{"formula": "monoclinic ScIn2GaN4", "sg": "C2/m", "xc": "PET-MAD-S 1.6 (machine-learned potential)", "V/N [A^3/atom]": 11.5}
{"formula": "orthorhombic Mn2Co3PtNi2", "sg": "Cmmm", "xc": "PBEsol", "V/N [A^3/atom]": 11.2}
{"formula": "rhombohedral Sn2Te2Se", "sg": "R-3m", "xc": "r2SCAN+rVV10", "V/N [A^3/atom]": 29.8}
{"formula": "monoclinic Zn3CdSi4As8", "sg": "C2", "xc": "HSE06", "V/N [A^3/atom]": 22.2}
{"formula": "orthorhombic MgHgTe2", "sg": "Pmn21", "xc": "PBEsol", "V/N [A^3/atom]": 34.0}
{"formula": "MgYCoCu3", "sg": "R3m", "xc": "r2SCAN", "V/N [A^3/atom]": 14.9}
{"formula": "monoclinic MoWCoNi2Si4", "sg": "Cm", "xc": "vdW-DF2", "V/N [A^3/atom]": 15.2}
{"formula": "Ti2Pd3", "sg": "Cmcm", "xc": "MEAM (force field)", "remark": "doubtful", "V/N [A^3/atom]": 15.3, "observed": "volume 15.33 Å³/atom (diffraction)"}
{"formula": "orthorhombic Pd4Au3", "sg": "Immm", "xc": "PET-MAD-S 1.6 (machine-learned potential)", "V/N [A^3/atom]": 16.1}
{"formula": "orthorhombic Ca3ScNBi2", "sg": "Immm", "xc": "PET-OMat-S (machine-learned potential)", "V/N [A^3/atom]": 25.5}
{"formula": "Pd6Zn2B", "sg": "Fm-3m", "xc": "PET-MAD-S 1.6 (machine-learned potential)", "V/N [A^3/atom]": 14.1}
{"formula": "tetragonal SrVAlS4", "sg": "P4/nbm", "xc": "PET-OMat-S (machine-learned potential)", "V/N [A^3/atom]": 24.5}
{"formula": "orthorhombic Cr9CoIr2", "sg": "Immm", "xc": "rMS-RPBEl", "V/N [A^3/atom]": 11.8}
{"formula": "L12 TaRh3", "sg": "Pm-3m", "xc": "PBEsol", "V/N [A^3/atom]": 14.2, "observed": "volume 14.38 Å³/atom (diffraction)"}
{"formula": "monoclinic HgInPS", "sg": "Cm", "xc": "r2SCAN", "V/N [A^3/atom]": 25.9}
{"formula": "ZrO2", "sg": "C2/m", "xc": "SevenNet-l3i5 (machine-learned potential)", "V/N [A^3/atom]": 15.4, "observed": "ZrO2 (P21/c): volume 11.74 Å³/atom (diffraction)"}
{"formula": "Ir2Sn3", "sg": "C2/c", "xc": "PET-OMAD-S (machine-learned potential)", "V/N [A^3/atom]": 21.3}
{"formula": "monoclinic MgPb7S8", "sg": "C2/m", "xc": "PET-OMAD-S (machine-learned potential)", "V/N [A^3/atom]": 24.7}
{"formula": "monoclinic In3GaAl4As8", "sg": "Pm", "xc": "r2SCAN", "V/N [A^3/atom]": 24.8}
{"formula": "orthorhombic MoCuRu3Ni3", "sg": "Pmm2", "xc": "r2SCAN", "V/N [A^3/atom]": 12.6}
{"formula": "trigonal BaV2CoO8", "sg": "P-3", "xc": "r2SCAN+rVV10", "V/N [A^3/atom]": 14.1}
{"formula": "hexagonal MnNiSn", "sg": "P63/mmc", "xc": "r2SCAN+rVV10", "V/N [A^3/atom]": 15.0}
{"formula": "MoRh2", "sg": "P21/m", "xc": "SevenNet-0 (machine-learned potential)", "V/N [A^3/atom]": 14.6}
{"formula": "Mg4Te3S", "sg": "Cm", "xc": "PET-OMAD-S (machine-learned potential)", "V/N [A^3/atom]": 30.2}
{"formula": "monoclinic MgCd3S3Se", "sg": "Cm", "xc": "HSE06", "V/N [A^3/atom]": 25.6}
{"formula": "zinc-blende ZnS", "sg": "F-43m", "xc": "PBEsol", "V/N [A^3/atom]": 19.2, "observed": "volume 19.78 Å³/atom (diffraction)"}
{"formula": "monoclinic TaNbAs2Se2", "sg": "C2/c", "xc": "r2SCAN+SOC", "V/N [A^3/atom]": 19.0}
{"formula": "CsPbBiCl6", "sg": "P312", "xc": "PET-OMat-S (machine-learned potential)", "V/N [A^3/atom]": 40.6}
{"formula": "monoclinic Mg15Rh3Cu2Hg", "sg": "C2/m", "xc": "r2SCAN", "V/N [A^3/atom]": 19.3}
{"formula": "Ti3Zr2C2N3", "sg": "C2/m", "xc": "MACE-MPA-0 (machine-learned potential)", "V/N [A^3/atom]": 11.0}
{"formula": "orthorhombic SrSnO2", "sg": "Pmmn", "xc": "LDA", "V/N [A^3/atom]": 19.5}
{"formula": "tetragonal BaO2", "sg": "I4/mmm", "xc": "r2SCAN", "V/N [A^3/atom]": 16.6, "observed": "volume 16.52 Å³/atom (diffraction)"}